DFT results

When 1T-titanium(IV) selenide (P-3m1, #164) is calculated with vdW-DF3-opt2, the c33 is 48.2 GPa, the c44 is 18.4 GPa and the c66 is 44.4 GPa. When it is measured, the C33 is 39 GPa, the C44 is 14.3 GPa (trigonal, single crystal, inelastic neutron scattering) and the C66 is 39 GPa (trigonal, single crystal, inelastic neutron scattering).
We ran HSE06+D3 on Ti2GeC MAX phase (P63/mmc, #194) and found that its c33 is 362 GPa, its c44 is 160 GPa and its c66 is 130 GPa.
When rock-salt lithium bromide is calculated with PBE+D3, the c33 is 57.4 GPa, the c44 is 22.1 GPa and the c66 is 22.1 GPa. Experiment gives LiBr (Fm-3m) a C44 of 19.1 GPa (rock salt, single crystal).
We ran LAK on xenotime thulium orthophosphate and found that its c33 is 398 GPa, its c44 is 84.8 GPa and its c66 is 22.7 GPa. When it is measured, the C44 is 67 GPa (zircon, earlier measurement) and the C66 is 16 GPa (zircon, earlier measurement).
We ran HSEsol on tetragonal AGS and found that its c33 is 87.5 GPa, its c44 is 29.5 GPa and its c66 is 36.7 GPa. In experiments on AgGaS2 (I-42d), the C33 is 75.1 GPa (chalcopyrite), the C44 is 24.1 GPa (chalcopyrite, Brillouin scattering) and the C66 is 30.8 GPa (chalcopyrite, Brillouin scattering).
We ran RPBE on CaCu5-type lanthanum pentanickel and found that its c33 is 238 GPa, its c44 is 57.9 GPa and its c66 is 44.4 GPa. When LaNi5 (P6/mmm) is measured, the C33 is 230 GPa (hexagonal) and the C44 is 59.9 GPa (hexagonal).
When hexagonal close-packed terbium metal is calculated with MS2, the c33 is 86.7 GPa, the c44 is 23.3 GPa and the c66 is 26.3 GPa. When it is measured, the C33 is 74.4 GPa (single crystal) and the C44 is 21.6 GPa (295 K, measured values compiled by Hearmon).
When Tl3AsSe3 (thallium arsenic selenide) (R3m, #160) is calculated with BEEF-vdW, the c33 is 17.3 GPa, the c44 is 4.3 GPa and the c66 is 3.8 GPa. Experimentally, it has a C33 of 37.2 GPa (acoustic velocity) and a C44 of 8.15 GPa (acoustic velocity).
When rhombohedral Bi2Te3 (R-3m) is calculated with r2SCAN, the c33 is 13.9 GPa, the c44 is 7.1 GPa and the c66 is 21.8 GPa. When it is measured, the C33 is 47.68 GPa (single crystal, 300 K), the C44 is 27.38 GPa (single crystal, 300 K, sound velocity) and the C66 is 23.35 GPa (single crystal, 300 K, sound velocity).
When antifluorite dimagnesium plumbide is calculated with revTPSS, the c33 is 67.6 GPa, the c44 is 27.5 GPa and the c66 is 27.5 GPa. In experiments on it, the C44 is 30.9 GPa.
When Cu3SbSe4 (I-42m) is calculated with PBEsol, the c33 is 86.0 GPa, the c44 is 30.1 GPa and the c66 is 27.3 GPa.
When rock-salt europium(II) oxide is calculated with PBE, the c33 is 196 GPa, the c44 is 55.8 GPa and the c66 is 55.8 GPa. When EuO (Fm-3m) is measured, the C44 is 54.2 GPa (78 K).
When CoSb3 (cobalt triantimonide) (Im-3, #204) is calculated with r2SCAN, the c33 is 200 GPa, the c44 is 57.3 GPa and the c66 is 57.3 GPa.
We ran r²SCAN0 on C15 HfV2 and found that its c33 is 207 GPa, its c44 is 74.0 GPa and its c66 is 80.6 GPa. Measurements on it find a C44 of 17 GPa (Laves C15, 200 K).
We ran r²SCAN+rVV10 on spinel Mn ferrite and found that its c33 is 228 GPa, its c44 is 80.6 GPa and its c66 is 80.6 GPa.
When Mg10Si3O14(OH)4 (Pnn2, #34) is calculated with rVV10, the c33 is 264 GPa, the c44 is 82.5 GPa and the c66 is 81.4 GPa.
When half-Heusler titanium cobalt antimonide is calculated with B3LYP, the c33 is 267 GPa, the c44 is 67.4 GPa and the c66 is 67.4 GPa.
We ran BEEF-vdW on cubic boron monoarsenide (F-43m, #216) and found that its c33 is 264 GPa, its c44 is 143 GPa and its c66 is 143 GPa. In the lab, it shows a C44 of 149 GPa (cubic, single crystal, 298 K).
We ran PBE on matlockite-type barium fluoride chloride (P4/nmm, #129) and found that its c33 is 57.7 GPa, its c44 is 18.1 GPa and its c66 is 20.1 GPa. In experiments on it, the C33 is 65.6 GPa (sound velocities), the C44 is 20.4 GPa (sound velocities) and the C66 is 23.8 GPa (sound velocities).
When NaCl-type potassium iodide is calculated with B3LYP, the c33 is 22.1 GPa, the c44 is 4.2 GPa and the c66 is 4.2 GPa. In the lab, KI (Fm-3m) shows a C44 of 3.7 GPa (rocksalt).
When rhombohedral tetraboron carbide (R-3m, #166) is calculated with AM05, the c33 is 524 GPa, the c44 is 138 GPa and the c66 is 189 GPa.
We ran RPBE on Ti2GaN (P63/mmc, #194) and found that its c33 is 264 GPa, its c44 is 113 GPa and its c66 is 107 GPa.
When hcp gadolinium metal (P63/mmc, #194) is calculated with vdW-DF3-opt2, the c33 is 74.5 GPa, the c44 is 20.2 GPa and the c66 is 23.6 GPa. As measured, it has a C33 of 71.9 GPa (hcp, single crystal, 298 K) and a C44 of 20.8 GPa (single crystal).
When Ba4Ru3O10 (Cmce) is calculated with HSE06, the c33 is 158 GPa, the c44 is 53.4 GPa and the c66 is 45.4 GPa.
When 3C-carborundum (F-43m, #216) is calculated with r2SCAN, the c33 is 414 GPa, the c44 is 261 GPa and the c66 is 261 GPa. Measurements on it find a C44 of 256 GPa (zinc blende (3C, beta), quoted earlier experiment).
We ran BEEF-vdW on Si2ON2 (Cmc21) and found that its c33 is 323 GPa, its c44 is 137 GPa and its c66 is 74.2 GPa.
When cubic cesium lead trichloride (Pm-3m, #221) is calculated with HSEsol, the c33 is 59.1 GPa, the c44 is 5.1 GPa and the c66 is 5.1 GPa. As measured, it has a C44 of 5.04 GPa (by ultrasound).
When NbN (niobium mononitride) (Fm-3m, #225) is calculated with RPBE, the c33 is 632 GPa, the c44 is 71.3 GPa and the c66 is 71.3 GPa. In the lab, NbN (Fm-3m) shows a C44 of 117 GPa (295 K, neutron scattering).
When RbCaF3 (Pm-3m) is calculated with rev-vdW-DF2, the c33 is 114 GPa, the c44 is 20.7 GPa and the c66 is 20.7 GPa.
We ran optB88-vdW on NaI (Fm-3m) and found that its c33 is 37.5 GPa, its c44 is 7.7 GPa and its c66 is 7.7 GPa. As measured, NaI (Fm-3m) has a C44 of 7.2 GPa (single crystal).
We ran PBEsol on ZnSe (zinc(II) selenide) and found that its c33 is 88.9 GPa, its c44 is 39.7 GPa and its c66 is 39.7 GPa. Measurements on it find a C44 of 39.84 GPa (cubic, single crystal, 300 K, ultrasonic).
When sellaite (magnesium difluoride) is calculated with LAK, the c33 is 214 GPa, the c44 is 59.5 GPa and the c66 is 107 GPa. In experiments on MgF2 (P42/mnm), the C33 is 205.3 GPa (298 K, ultrasonic pulse superposition), the C44 is 55.2 GPa (single crystal, 298 K, ultrasonic pulse) and the C66 is 95.7 GPa (sellaite, single crystal).